DFT results

- cubic ScN, -2.4% strain applied along the [110] axis: LDA volume per atom 11 Å³/atom [experiment: unstrained ScN (Fm-3m): volume = 10.94 Å³/atom (diffraction)]
- β-quartz GeO₂: PET-MAD-S 1.6 (machine-learned potential) volume per atom 16 Å³/atom [experiment: GeO2 (P42/mnm): volume = 9.22 Å³/atom (diffraction)]
- monoclinic Sb₂S₃ (C2/m, monoclinic): PBE+D3(BJ) volume per atom 24 Å³/atom [experiment: Sb2S3 (Pnma): volume = 24.37 Å³/atom (diffraction)]
- Ga4Se3S (P3m1), -3% biaxial strain in the (0001) plane: rev-vdW-DF2 volume per atom 23 Å³/atom
- SnTe2 (P63mc): r²SCAN+rVV10 volume per atom 32 Å³/atom
- trigonal Co₈W₂NbTi (P3m1, trigonal), ε_biax = +0.75% in the (11-20) plane: PET-OMat-S (machine-learned potential) volume per atom 12 Å³/atom
- GeTiCSn (Pmm2): GGA-PBE volume per atom 20 Å³/atom
- PdPtGeSi (Pmn21): GGA-PBE volume per atom 16 Å³/atom